Al1 Ga2 In2 Sb5 in Imm2, No. 44 / BLYP (remark: doubtful: it includes the strain energy of another functional's geometry) / ΔE_f -0.21 eV per atom
zinc-blende SrO in F-43m / DFT-HSE06 / theoretical E_g 3.85 eV [experiment: SrO (Fm-3m): band gap 5.8 eV]
Bi2 Ca1 O6 Sn1 in R3, No. 146 / HSE12 / electron effective mass 0.77 m0
Cu2 Lu1 O2 Sc1 Se2 in P4mm, No. 99 / DFT-r2SCAN / electron effective mass 1.63 m0
Ge1 Sr2 Zn3 in Pmm2, No. 25 / DFT-PBEsol / ΔE_f -0.35 eV per atom
Mg3 S1 Se1 Te1 in Imm2, No. 44 / PET-OMat-S (machine-learned potential) / ΔE_f -1.15 eV per atom
ordered Sn₀.₈₇₅Si₀.₁₂₅ in R3m, No. 160, +1.5% biaxial strain in the (11-20) plane / HSEsol / mean atomic volume 32.8 Å3/atom
Br5 Cl1 Cs2 Po1 in I4mm, No. 107 / DFT-HSE06 (remark: doubtful: it includes the strain energy of another functional's geometry) / E_mix (ref. Cs₂PoBr₆ and Cs₂PoCl₆, both Fm-3m) 1.740 meV atom⁻¹
Al1 Cu1 in Pm-3m, No. 221, +0.8% biaxial strain in the (001) plane / EAM (force field) / strain-induced change in total energy 2.421 meV atom⁻¹ / average in-plane stress (σ_xx + σ_yy)/2 (tensile > 0) 4.269 GPa
rhombohedral perovskite BiAlO₃, +2.25% shear strain between [1-100] and [11-20] / rev-vdW-DF2 / theoretical E_g 2.86 eV
B2 iron monosilicide, at 3 GPa / PET-OMAD-S (machine-learned potential) (remark: without LO-TO splitting) / top zone-centre optical mode 334 cm^-1 [experiment: FeSi (cubic B20, P213) at ambient pressure: highest zone-centre phonon 436 cm⁻¹ (Raman scattering)]
Mg1 S1 Te3 Zn3 in Pmm2, No. 25 / DFT-HSE06 (remark: doubtful: it includes the strain energy of another functional's geometry) / E_mix (ref. Mg₄STe₃ and Zn₄STe₃, both Pmm2) -19.24 meV atom⁻¹
hcp hafnium, +1% biaxial strain in the (10-10) plane, other dimensions held / DFT-r2SCAN (remark: without LO-TO splitting) / top zone-centre optical mode 87 cm^-1
Ru1 Y2 Zn2 in I4/mmm, No. 139, on the lattice of Sc2RuZn2 / AM05 / theoretical E_g 0.00 eV
EuGe2-type barium disilicide, +2.4% uniaxial strain along [0001] / DFT-HSE06 / theoretical E_g 0.00 eV [experiment: unstrained BaSi2 (orthorhombic): band gap 1.3 eV (polycrystal, resistivity vs temperature)]
normal spinel magnesium aluminate, -1% uniaxial strain along [110] / DFT-r2SCAN / static dielectric constant κ 7.9 [experiment: unstrained MgAl2O4 (spinel, Fd-3m): static permittivity 8.3 (ceramic, at 1 MHz)]
Cs1 Na2 Sc3 Se6 in Cm, No. 8 / DFT-PBEsol / static dielectric constant κ 19.8
K2 P2 Pb1 Sn1 in P3m1, No. 156 / DFT-r2SCAN / mass density 4.235 g/cc / mean distance to the closest neighbouring atom 2.857 Å / lattice parameter a 4.080 Å / cell parameter along the c axis 12.68 Å / mean distance between the phosphorus site and the 3 closest atoms 2.687 Å
Co2 Ga1 Ti1 in I4/mmm, No. 139 / DFT (LDA) / net magnetization 0.21 μ_B/atom [experiment: Co2 Ga1 Ti1 (L2_1, Fm-3m): saturation moment per atom 0.188 μB]
Mo6ZnSi in Pm-3 / PET-MAD-S 1.6 (machine-learned potential) / bulk modulus 194 GPa
Be1 Te2 Zn1 in R3m, No. 160, +1.2% biaxial strain in the (0001) plane / DFT-PBEsol / strain-induced change in total energy 2.200 meV atom⁻¹ / average in-plane stress (σ_xx + σ_yy)/2 (tensile > 0) 1.347 GPa
Al1 Ga1 Ni1 in F-43m, No. 216, on the lattice of CuGaAl / r2SCAN+rVV10 / average DOS within approximately ±0.2 eV of the Fermi level 0.417 states/eV per atom / avg. Fermi velocity v_F 9.478 10⁵ m/s / largest single-site spin moment (m_max) 0.000 Bohr magnetons
BaSrScNbO6 in Cm, -0.5% biaxial strain in the (001) plane / evGW@r2SCAN / theoretical minimum direct energy gap 5.332 eV
NaLaSe2 in R-3m / DFT-r2SCAN / relative permittivity ε_r (electronic contribution, averaged over directions) 5.302 / mean long-wavelength refractive index 2.303 / n_e − n_o -0.265
Co1 Mn2 Ni3 in P2/m, No. 10, on the lattice of CoNi3Al2 / optB88-vdW / average DOS within approximately ±0.2 eV of the Fermi level 0.885 states/eV per atom / spin polarization P close to the Fermi level -10.23 % / largest single-site spin moment (m_max) 3.225 Bohr magnetons
Co3 Ni1 in Pmmm, No. 47 / MACE-MPA-0 (machine-learned potential) / Voigt–Reuss–Hill shear modulus 113.6 GPa / VRH Young's modulus 289.8 GPa / Hill-averaged Poisson ratio 0.276 / v_L (polycrystal) 6.405 km s⁻¹ / polycrystalline shear wave velocity 3.564 km s⁻¹ / Debye temperature from elastic wave velocities 532.4 K
4H-copper / DFT-PBEsol / phonon-limited in-plane resistivity ρ_ab at 300 K 1.987 micro-ohm cm / phonon-limited electrical resistivity ρ_c at 300 K 1.885 micro-ohm cm / electron-phonon coupling constant λ 0.134 / electronic MFP λ_e (T = 300 K) 36.53 nm [experiment: Cu (Fm-3m): electron–phonon coupling constant 0.13 (average over Fermi surface); Cu (fcc, Fm-3m): resistivity 1.7 μΩ cm (298 K), resistivity 1.67 μΩ cm (293 K)]
2H-NbS2 in P63/mmc, +4.5% shear strain between [1-100] and [0001] / GFN1-xTB (tight binding) (remark: without LO-TO splitting) / top zone-centre optical mode 353 cm^-1 [experiment: unstrained NbS2 (3-layer polytype, R3m): highest zone-centre phonon 450 cm⁻¹ (Raman spectroscopy)]
Sc2PBi in P63/mmc, at 1 GPa / r2SCAN+SOC / average DOS within approximately ±0.2 eV of the Fermi level 0.468 states/eV per atom
Hg2 P4 Si1 Sn1 in I-4, No. 82 / DFT-PBEsol / ΔE_f -0.05 eV per atom
Mo1 S2 Se2 V1 in P3m1, No. 156 / DFT-r2SCAN (remark: doubtful: it includes the strain energy of another functional's geometry) / ΔE_f -0.90 eV per atom
C1 N4 Ta3 Zr2 in P3m1, No. 156, on the lattice of Ta3Nb2CN4 / SCAN / theoretical E_g 0.00 eV